Calculated properties

According to DFT-r2SCAN, TiCoIrAl (Pmmm) (fixed TiCoNiAl cell) has a density of states within about 0.2 eV of the Fermi energy of 0.313 states/eV per atom, a Fermi-surface average of v$_F$ of 4.484 10⁵ m/s, a spin polarization around the Fermi energy of 82.33 % and a largest local spin magnetic moment μ$_{spin}$ of 1.159 Bohr magnetons. At the PET-OMat-S (machine-learned potential) level, HgZn$_3$SeTe$_3$ (P3m1) shows a compression modulus of 41 GPa. According to DFT-PBEsol, CaCdAsH (P6$_3$mc) (fixed CaCdPH cell) (remark: without LO-TO splitting) has a highest Γ-point phonon frequency of 1386 cm^-1. According to PET-OMAD-S (machine-learned potential), AuPd$_2$Zn (P4/mmm) has a single-crystal elastic constant C44 of 94.30 GPa, a Poisson's ratio (Voigt–Reuss–Hill average) of 0.353, a longitudinal wave speed c$_L$ in a polycrystal of 4.244 km/s, a polycrystalline shear wave velocity of 2.024 km/s and a Debye characteristic temperature from elastic data of 276.0 K. According to DFT-r2SCAN, In$_4$Ga$_2$AlAsSb$_6$ (Cm) has a highest phonon frequency at q = 0 for the cell used in the calculation of 308.5 cm^-1 and an enthalpy of mixing ΔH$_{mix}$ from the Imm2 end members Ga$_6$AlAsSb$_6$ and In$_6$AlAsSb$_6$ of 6.666 meV per atom. At the optB86b-vdW level, ScMnRh2 (P4/mmm) shows a density of states within about 0.4 eV of the Fermi energy of 0.522 states/eV per atom, a spin polarization around the Fermi energy of 42.52 % and a largest local spin magnetic moment μ$_{spin}$ of 3.614 Bohr magnetons. According to PET-OMAD-S (machine-learned potential), Ir3In (I4/mmm) has a wavenumber of the lowest-lying optical phonon at the Brillouin zone centre (negative if imaginary) of 130.5 cm^-1. At the TM level, CsRbCd$_2$P$_2$ (P$\bar{3}$m1) (fixed CsKCd$_2$P$_2$ cell) shows a calculated electronic band gap of 0.6 eV. According to DFT-r2SCAN, La$_2$PtSi$_2$Ge (Pmm2) has an atomic volume of 22 Å3/atom. According to DFT-HSE06, CaCdOS (P6$_3$mc) (fixed CaCdOSe cell) has a calculated direct gap E$_g$,dir of 2.632 eV. According to DFT-PBEsol, TiMo3S5Te3 (P3m1) has a density of states within about 0.4 eV of the Fermi energy of 0.289 states/eV per atom. According to HISS, ZrNb$_2$WP$_4$ (Pmm2) (fixed TaNb$_2$WP$_4$ cell) has a calculated electronic band gap of 0.0 eV. At the PET-MAD-S 1.6 (machine-learned potential) level, Pb$_2$SeTe (Pmm2) (+0.8% uniaxial deformation along [010]) shows a wavenumber of the lowest-lying optical phonon at the Brillouin zone centre (negative if imaginary) of -49.65 cm^-1. At the LC-ωPBE level, Li2SnSSe2 (Imm2) shows a Debye characteristic temperature from elastic data of 227.8 K. According to DFT-r2SCAN, Sr$_2$Pb$_4$Sb$_3$As (Cm) has an average bond length from Pb to its 6 closest atoms of 3.365 Å. According to PET-OMat-S (machine-learned potential), SrCrF$_6$ (R$\bar{3}$) (remark: doubtful: it relaxed to a cell whose proportions differ from the given one's by over 8%) has an atomic volume of 18 Å3/atom. Measurements on SrCrF6 (R-3m) find a volume of 12.52 Å³/atom (diffraction). At the DFT-PBEsol level, Ga$_4$PAs$_2$Sb (Pmm2) shows a G$_{VRH}$ of 41.60 GPa, an E$_{VRH}$ of 103.5 GPa, a Poisson's ratio (Voigt–Reuss–Hill average) of 0.244, an empirically predicted hardness H$_V$ of 6.281 GPa and a longitudinal wave speed c$_L$ in a polycrystal of 4.869 km/s. According to r2SCAN+SOC, Hf$_2$ZrRh$_6$Ga$_3$ (Immm) has a density of states within about 0.4 eV of the Fermi energy of 0.286 states/eV per atom. At the DFT-r2SCAN level, aluminium nitride (R3m) (at 5 GPa) (remark: without LO-TO splitting) shows a highest Γ-point phonon frequency of 896 cm^-1. Experiment gives AlN (F-43m) a highest zone-centre phonon of 646 cm⁻¹ (film, infrared spectroscopic ellipsometry). According to DFT-r2SCAN, RbIn4I5 (I4/m) (remark: without LO-TO splitting) has a highest Γ-point phonon frequency of 106 cm^-1. At the DFT-r2SCAN level, CaCdSi (F-43m) (on the lattice of CaMgSi) shows an avg. NN distance r$_{NN}$ of 2.917 Å and an average nearest-neighbor distance at the 4-coordinate Cd site of 2.917 Å. At the DFT-r2SCAN level, Ti3Co (P63/mmc) shows an atomic volume of 15 Å3/atom. At the PBEsol+DMFT level, Ca2RhCuGa (Imm2) shows a maximum PM-phase persistent d-shell moment of 0.039 Bohr magnetons, a largest instantaneous d-shell moment m$_{inst}$ of 1.031 Bohr magnetons and an effective mass enhancement of 1.028. At the DFT-HSE06 level, Ge$_2$Se$_3$S (Fmm2) shows a calculated electronic band gap of 0.0 eV.